DFT results

PBEsol predicts that Ru5CoNi2 in I4/mmm (at 8 GPa) has a net moment of 0.21 μB/atom.

LDA gives MnN2Se2 in C2/m (spins up-up-down) a net moment of 0.18 μB/atom.

GAM gives monoclinic Ni3Pt2Ag in Cm, monoclinic (using the Ru3Pt2Ag cell parameters) a net moment of 0.47 μB/atom.

LDA predicts that ZrTiV2Pd12 in I4/mmm has a net moment of 0.17 μB/atom.

HSE06 predicts that monoclinic MnBPb in P21/m, monoclinic (up-up-down-down magnetic structure) has a net moment of 0.00 μB/atom.

AM05 predicts that Fe3Pd2Ni in C2/m (at 9 GPa) has a net moment of 1.58 μB/atom.

LDA predicts that tetragonal Ni5LiP in P4/mmm, tetragonal (+4.5% uniaxial deformation along [110]) has a net moment of 0.00 μB/atom.

r²SCAN-L predicts that CoMn in P3m1 (+2.4% biaxial strain in the (10-10) plane, other dimensions held) (remark: doubtful) has a net moment of 0.84 μB/atom.

PBEsol predicts that perovskite YCrO3 (-0.8% uniaxial deformation along [100]) (remark: not the ground state) has a net moment of 0.60 μB/atom.

PBEsol gives trigonal Cr2Se3 in P-31c, trigonal (ε_biax = +3% in the (0001) plane, all other strains zero) a net moment of 1.20 μB/atom.

r²SCAN+rVV10 gives monoclinic LuCoGaO4 in Cm, monoclinic a net moment of 0.00 μB/atom.

PBEsol gives Cr3FeCo4 in I4/mmm (+3% biaxial strain in the (001) plane) (remark: doubtful) a net moment of 0.00 μB/atom.

When unstrained Fe0.5Ni0.5 (alloy, Fm-3m) is measured, the saturation moment per atom is 1.69 μB (experimental value quoted from Swartzendruber et al.). PBEsol predicts that FeNi in Pm-3m (on the lattice of FePd) has a net moment of 1.87 μB/atom.

PBEsol+SOC gives tetragonal CsCo2Se2 in I4/mmm, tetragonal a net moment of 0.34 μB/atom.

r2SCAN predicts that cubic SnTiH6 in Fm-3m, cubic has a net moment of 0.25 μB/atom.

LDA predicts that rhombohedral Ca2OsBiO6 in R-3, rhombohedral (-2% isotropic strain within the (0001) plane) has a net moment of 0.28 μB/atom.

PBEsol+SOC predicts that tetragonal ScIrCo2 in P4/mmm, tetragonal (using the ScIrRh2 cell parameters) has a net moment of 0.75 μB/atom.

PBEsol predicts that tetragonal MnCo4Al5 in P4/mmm, tetragonal (-0.75% uniaxial deformation along [100]) has a net moment of 0.18 μB/atom.

TM predicts that orthorhombic MnCoSi in Pnma, orthorhombic has a net moment of 1.24 μB/atom.

TPSS gives CrIr3 in Pm-3m (+1.5% uniaxial strain along [111]) a net moment of 0.30 μB/atom.

PBEsol gives orthorhombic FeMoO4 in Cmcm, orthorhombic a net moment of 0.67 μB/atom.

PBEsol predicts that cubic MgFe3O4 in Pm-3m, cubic (parallel spin alignment) has a net moment of 1.50 μB/atom.

HSE12 gives Eu2Pd2Ag in C2/c a net moment of 2.85 μB/atom.

PBEsol predicts that hexagonal Rh3Ni in P63/mmc, hexagonal (under 8 GPa pressure) has a net moment of 0.57 μB/atom.

HSEsol predicts that monoclinic MnSbS2Br in C2/m, monoclinic (-3% isotropic strain within the (001) plane) has a net moment of 1.00 μB/atom.

r²SCAN+rVV10 predicts that rhombohedral CrP2Se6 in R3, rhombohedral (ε_biax = +3% in the (0001) plane, all other strains zero) has a net moment of 0.22 μB/atom.

HSE06 predicts that cubic Cr3Ge in Fm-3m, cubic (+0.5% isotropic strain within the (111) plane) has a net moment of 0.50 μB/atom.

PBEsol+SOC predicts that rhombohedral RuGaF6 in R-3, rhombohedral has a net moment of 0.08 μB/atom.

LDA predicts that tetragonal BeMnS2 in I-42d, tetragonal has a net moment of 0.00 μB/atom.

vdW-DF2 gives tetragonal Mg2GdAg in I4/mmm, tetragonal (under 3 GPa pressure) a net moment of 0.00 μB/atom.

PBEsol gives tetragonal Co2FePtNi2 in P4mm, tetragonal a net moment of 1.29 μB/atom.

HSE06 gives monoclinic OsSe2Br12 in C2/m, monoclinic a net moment of 0.13 μB/atom.